Simulation summary

In experiments on NaBiO3 (R-3) at ambient pressure, the volume is 14.30 Å³/atom (diffraction).
Task: estimate the PET-MAD-S 1.6 (machine-learned potential) result for ilmenite NaBiO3 (space group R-3) (at 1.5 GPa).
Answer: cell volume per atom 14.0 Å³ per atom

Task: estimate the DFT-r2SCAN result for LaYSb<sub>2</sub> (space group P4/mmm, tetragonal).
Answer: DOS near E<sub>F</sub> (about ±0.2 eV) 0.087 states/eV per atom

Task: estimate the DFT-PBEsol result for SrLaCuO<sub>4</sub> (space group Fmm2, orthorhombic).
Answer: DOS near E<sub>F</sub> (about ±0.4 eV) 0.256 states/eV per atom

In the lab, unstrained Nb3Sb (Pm-3n) shows a highest zone-centre phonon of 257 cm⁻¹ (single crystal, 283 K, Raman scattering).
Task: estimate the CHGNet 0.3.0 (machine-learned potential) result for Nb<sub>3</sub>Sb (space group Pm-3n, cubic) (-1.2% (001) biaxial strain) (remark: without LO-TO splitting).
Answer: highest optical phonon frequency at Γ 167 1/cm

Q: What does SevenNet-0 (machine-learned potential) give for Pd<sub>4</sub>B<sub>3</sub> (space group C2/c, monoclinic)?
A: The cell volume per atom is 11.5 Å³ per atom.

Q: What does r2SCAN+D3(BJ) give for PbCuS<sub>2</sub> (space group P4/mmm, tetragonal)?
A: The DOS near E<sub>F</sub> (about ±0.2 eV) is 0.554 states/eV per atom and the average band velocity magnitude at E<sub>F</sub> is 5.033 10⁵ m/s.

Task: estimate the revPBE result for AgAu<sub>2</sub>Sn (space group F-43m, cubic) (remark: doubtful).
Answer: DOS near E<sub>F</sub> (about ±0.2 eV) 0.265 states/eV per atom

Q: What does DFT-PBEsol give for Si2CGe (space group Cm) (+2.4% uniaxial strain along [100])?
A: The longest Ge bond length in the first coordination shell is 2.471 Å and the average lateral strain is -0.998 %.

Task: estimate the PET-OMat-S (machine-learned potential) result for Ga<sub>3</sub>Zn (space group Pm-3m, cubic).
Answer: minimum optical phonon frequency ω<sub>min</sub> at the Γ point (imaginary modes negative) 57.62 1/cm

Q: What does DFT-PBE give for SnTiO4 (space group Cmmm)?
A: The enthalpy of formation is -2.32 eV per atom.

Q: What does HSE06@PBE give for LaLuAl<sub>2</sub>O<sub>6</sub> (space group P4/mmm, tetragonal)?
A: The calculated minimum vertical band gap is 5.432 eV.

Task: estimate the HSEsol result for a two-dimensional structure of InSbSeTe<sub>2</sub> (in the BiSbSeTe<sub>2</sub> lattice) (remark: doubtful).
Answer: IP 5.98 eV

Q: What does AM05 give for Sc4InAlN6 (space group Cm)?
A: The calculated E<sub>g</sub> is 0.78 eV.

Q: What does MACE-MPA-0 (machine-learned potential) give for CoPtPd<sub>2</sub>Si<sub>4</sub> (space group Pm, monoclinic) (ε_[001] = -0.75%, uniaxial)?
A: The E<sub>strained</sub> − E<sub>unstrained</sub> is 0.347 meV per atom and the uniaxial stress σ (positive in tension) is -1.046 GPa.

Experiment gives HgTe (F-43m) a volume of 33.50 Å³/atom (diffraction).
Task: estimate the DFT (LDA) result for zinc blende HgTe.
Answer: cell volume per atom 33.2 Å³ per atom

Q: What does MACE-MPA-0 (machine-learned potential) give for ordered Mg<sub>0.5</sub>Cd<sub>0.5</sub>SnO<sub>3</sub> (space group Pmn2<sub>1</sub>, orthorhombic) (-1.5% (001) biaxial strain)?
A: The E<sub>strained</sub> − E<sub>unstrained</sub> is 5.008 meV per atom and the average in-plane stress (tensile positive) is -4.598 GPa.

Q: What does DFT-PBEsol give for YSc<sub>2</sub>InN<sub>4</sub> (space group I4/mmm, tetragonal) (ε_[100] = +0.75%, uniaxial)?
A: The cell volume per atom is 12.5 Å³ per atom.

Q: What does TASK give for ordered GeS<sub>0.5</sub>Se<sub>0.5</sub> (space group Pmn2<sub>1</sub>, orthorhombic) (under biaxial strain of +2.4% in the (010) plane, other dimensions fixed) (remark: doubtful)?
A: The average electron effective mass is 0.34 mₑ.

Q: What does DFT-HSE06 give for Ba<sub>2</sub>HfVO<sub>6</sub> (space group P4/mmm, tetragonal)?
A: The net spin moment is 0.10 μB per atom.

Q: What does DFT-r2SCAN give for MgS<sub>2</sub> (space group R-3m, rhombohedral) (strained +1.5% in shear between [0001] and [1-100])?
A: The calculated minimum vertical band gap is 1.469 eV.

Q: What does GFN1-xTB (tight binding) give for IrNi<sub>3</sub>Si<sub>4</sub> (space group Pm, monoclinic) (remark: doubtful: it relaxed to a cell whose proportions differ from the given one's by over 8%)?
A: The cell volume per atom is 14.2 Å³ per atom.

Q: What does DFT-r2SCAN give for a two-dimensional structure of V<sub>2</sub>O<sub>5</sub> (uniaxial Δa/a<sub>0</sub> = +1.5%, with a the shortest lattice vector)?
A: The IP is 9.14 eV.

Task: estimate the DFT-PBE result for Cd<sub>3</sub>Al (space group P4/mmm, tetragonal) (remark: doubtful; without LO-TO splitting).
Answer: highest optical phonon frequency at Γ 189 1/cm

Q: What does DFT-PBE give for Sr2Fe2Al (space group C2)?
A: The max. atomic spin moment m<sub>s</sub> is 2.250 μB.